PBEsol gives Ir₇Ga (space group #225) a Poisson's ratio (Hill average) of 0.274, a longitudinal speed of sound in a polycrystal of 5.342 km/s, a transverse speed of sound in a polycrystal of 2.980 km/s and an elastic Debye temperature of 409.6 K.
r²SCAN gives Ti₃Ga (space group #223) a Poisson's ratio (Hill average) of 0.264, a longitudinal speed of sound in a polycrystal of 6.279 km/s, a transverse speed of sound in a polycrystal of 3.558 km/s and an elastic Debye temperature of 465.8 K. In experiments on Ti3Ga (P63/mmc), the Debye temperature is 430 K (polycrystal, calorimetric, specific heat).
PBEsol gives HfNH (space group #216) a Poisson's ratio (Hill average) of 0.284, a longitudinal speed of sound in a polycrystal of 5.824 km/s, a transverse speed of sound in a polycrystal of 3.198 km/s and an elastic Debye temperature of 493.8 K.
HSEsol gives SrPdF₆ (space group #225) a Poisson's ratio (Hill average) of 0.338.
PBEsol+U predicts that Zr3TiO (space group Pm-3m) has a Poisson's ratio (Hill average) of 0.285, a longitudinal speed of sound in a polycrystal of 6.053 km/s, a transverse speed of sound in a polycrystal of 3.321 km/s and an elastic Debye temperature of 424.6 K.
HSE06 predicts that TaNiCu₄ (space group #216) has a Poisson's ratio (Hill average) of 0.321, a longitudinal speed of sound in a polycrystal of 5.021 km/s, a transverse speed of sound in a polycrystal of 2.580 km/s and an elastic Debye temperature of 370.7 K.
HSE06 predicts that Hf₈CN (space group #225) has a Poisson's ratio (Hill average) of 0.278, a longitudinal speed of sound in a polycrystal of 4.306 km/s, a transverse speed of sound in a polycrystal of 2.389 km/s and an elastic Debye temperature of 298.3 K.
optB88-vdW gives W₃Ir (space group #223) a Poisson's ratio (Hill average) of 0.327, a longitudinal speed of sound in a polycrystal of 4.966 km/s, a transverse speed of sound in a polycrystal of 2.521 km/s and an elastic Debye temperature of 335.6 K.